Simulation summary

Task: estimate the DFT (r2SCAN) result for Ir substituting for Ru in RuNi3Al4 (Cmmm) (1 in 4).
Answer: substitution energy E_sub -0.38 eV

Q: What does rev-vdW-DF2 give for LaIr2GaGe (P4/nmm) (remark: doubtful: it includes the strain energy of another functional's geometry)?
A: The enthalpy of formation is -0.68 eV atom⁻¹.

Measurements on GdVO3 (Pnma) find a = 5.604 Å (X-ray diffraction, on the paper's own axes) and a density of 7.41 g/cm³ (perovskite, from unit-cell volume).
Q: What does DFT (PBEsol) give for perovskite GdVO3 (remark: not the ground state)?
A: The unit-cell edge length a is 5.577 angstrom, the cell length b is 7.585 angstrom, the cell length c is 5.269 angstrom, the calculated density is 7.635 g/cm³, the nearest-neighbor distance averaged over all atoms is 2.040 angstrom and the shortest interatomic distance is 1.976 angstrom.

Task: estimate the DFT (r2SCAN) result for Ti3TaCoAl5(110) (P4mm) (t_film = 7.9 Å).
Answer: electronic density of states near the Fermi level (within about 0.2 eV) 0.477 states/eV per atom and maximum atom-resolved spin moment 1.289 μB

Q: What does DFT (r2SCAN) give for Li substituting for Mg (site 2 of 2) in Mg2Cd4SeTe5 (Pmm2) (1 in 4)?
A: The unit-cell edge length a is 4.537 angstrom, the cell length b is 4.535 angstrom, the cell length c is 19.44 angstrom, the average bond length at the dopant site (4 nearest neighbors) is 2.738 angstrom and the relative change in volume per atom is -0.872 %.

Task: estimate the TM result for NdCo2P2 (I4/mmm).
Answer: net magnetization 0.91 μB per atom

Q: What does DFT (PBEsol) give for Sr2SbBr (R-3m)?
A: The computed E_gap is 0.93 eV.

Q: What does r2SCAN+SOC give for CaLaPd4Ge2 (P-6m2) (remark: doubtful: it includes the strain energy of another functional's geometry)?
A: The enthalpy of formation is -0.76 eV atom⁻¹.

Q: What does DFT (PBEsol) give for a (010) surface slab of SrWO4 (~12 Å thick, indexed on the ordered crystal's axes, outermost O replaced by S)?
A: The nearest-neighbor distance averaged over all atoms is 1.972 angstrom, the separation of the outermost nuclei along the surface normal is 11.92 angstrom and the shortest interatomic distance between a substituted site and the remainder of the film is 2.176 angstrom.

Task: estimate the hybrid DFT (HSE06) result for substitutional K on the Ba site (K_Ba) in cubic perovskite BaFeO3 (sublattice concentration 1/8).
Answer: total magnetization of the cell 31 μB and maximum atom-resolved spin moment 3.672 μB

Q: What does HISS give for Mn2Co3Si(010) (Cmmm) (t_film = 17.9 Å) (remark: doubtful)?
A: The WF is 4.32 eV.

Q: What does MACE-MPA-0 (machine-learned potential) give for Ti8Ir2Ga (C2/m)?
A: The atomic volume is 15.8 Å3/atom.